Computed values

According to PBEsol, Co2Mn5 (#15) has an average volume per atom of 10.1 Å^3/atom. At the HSE06 level, a (110) film of RaTe (about 13 Å thick) shows an electron affinity (EA) of 2.15 eV. According to rVV10, Ge4SSe3 (#7) has a calculated width of the largest electronic gap close to EF of 0.934 eV and a calculated energy of the lowest unoccupied state relative to the highest occupied state of 0.934 eV. Experiment gives GeS0.25Se0.75 (alloy, Pnma) a band gap of 1.27 eV (nanostructure, diffuse reflectance). At the PBEsol level, a neutral La antisite on the Pt site (La_Pt) (4-fold site) in Pt3RuLa2As4 (#115) (30-atom cell, from the pure elements) shows an energy of formation of 1.85 eV. According to r2SCAN, a neutral Mg vacancy (10-fold site) in SrMg5Zn2 (Immm) (24-atom cell) has an average outward breathing displacement of the defect's nearest neighbours of -0.039 Å and a maximum host-atom displacement of 0.069 Å. At the optPBE-vdW level, Ni5ZrSc4 (#123) shows a D(E) averaged from about 0.2 eV below to about 0.2 eV above EF of 0.824 states/eV per atom. At the HSE06 level, Hg2CdSTe2 (#44) shows a calculated width of the largest electronic gap close to EF of 0.288 eV and a calculated energy of the lowest unoccupied state relative to the highest occupied state of 0.288 eV. According to SCAN, HfZrSn2S8 (C2/m) has a calculated width of the largest electronic gap close to EF of 0.674 eV and a calculated energy of the lowest unoccupied state relative to the highest occupied state of 0.674 eV.